Simulation summary

Crystal  Space group  System  Functional  Remark  Result  measured
CdInAlO4  R3m  +1% uniaxial strain parallel to [0001]  PET-OMAD-S (machine-learned potential)  -  mean atomic volume 12.3 Å³/atom  -
W5Co  Cmmm  pressure: 7.5 GPa  PBEsol  -  mean atomic volume 14.6 Å³/atom  -
GaAl6PAs6  Cm  -  r2SCAN  -  reciprocal of the direction-averaged inverse hole effective mass 0.267 m_e  -
Mg3Cd2O5  I4/mmm  -1.2% (100) biaxial strain  PBEsol  -  CBM effective mass 0.23 m_e  -
4H-Ge  P63/mmc  +2.4% (0001) biaxial strain  TPSS  without LO-TO splitting  highest phonon wavenumber at q = 0 (without LO–TO splitting) 275 cm-1  unstrained Ge (Fd-3m): highest zone-centre phonon 301 cm⁻¹ (Raman spectroscopy)
KCoO2  I-42d  -  PET-OMat-S (machine-learned potential)  -  mean atomic volume 15.6 Å³/atom  KCoO2 (P4/nmm): volume 14.36 Å³/atom (diffraction)
Fe3CoPdNi  Amm2  -1.5% uniaxial strain along [001]  PBEsol  -  density of states within about 0.2 eV of the Fermi energy 0.865 states/eV per atom; spin polarization around the Fermi energy -50.35 %; maximum atom-resolved spin moment 2.765 μB; energy relative to the unstrained structure 0.898 meV atom⁻¹; uniaxial stress (+ tensile, − compressive) -1.637 GPa  -
KLiTaNbO6  R3  -  SCAN  doubtful  reciprocal of the direction-averaged inverse hole effective mass 1.962 m_e  -
Si4Ge3C  P-43m  +3% (111) biaxial strain  GFN1-xTB (tight binding)  -  mean atomic volume 20.3 Å³/atom  -
15R-ZnS  R3m  -  LDA  doubtful: it includes the strain energy of another functional's geometry  formation energy from the elements -0.89 eV per atom  ZnS (zinc blende, F-43m): formation enthalpy -49.2 kcal/mol (298 K)
W3Ge2Si4  Fmm2  +0.8% (010) biaxial strain  r2SCAN  -  unit cell dimension a 4.634 Å; b lattice parameter 13.76 Å; c lattice constant 7.989 Å; theoretical density 10.55 g cm⁻³; mean distance to the closest neighbouring atom 2.606 Å; minimum first-shell coordination distance d_min of Si 2.592 Å  -
CdSnSb2  P3m1  +3% uniaxial strain parallel to [0001]  r2SCAN  -  theoretical band gap 0.00 eV  -
ScTaO4  P-4m2  -  SevenNet-0 (machine-learned potential)  -  mean atomic volume 10.7 Å³/atom  -
HfZrN2  P4/mmm  -  RPBE  -  mean atomic volume 12.1 Å³/atom  -
HgZnSe2  P3m1  -2% uniaxial strain parallel to [0001]  PBEsol  -  energy relative to the unstrained structure 2.678 meV atom⁻¹; uniaxial stress (+ tensile, − compressive) -1.613 GPa  -
ZrVO4  Pmc21  -  PET-OMat-S (machine-learned potential)  -  lowest optical phonon frequency at Γ (imaginary shown as negative) 25.96 cm-1  -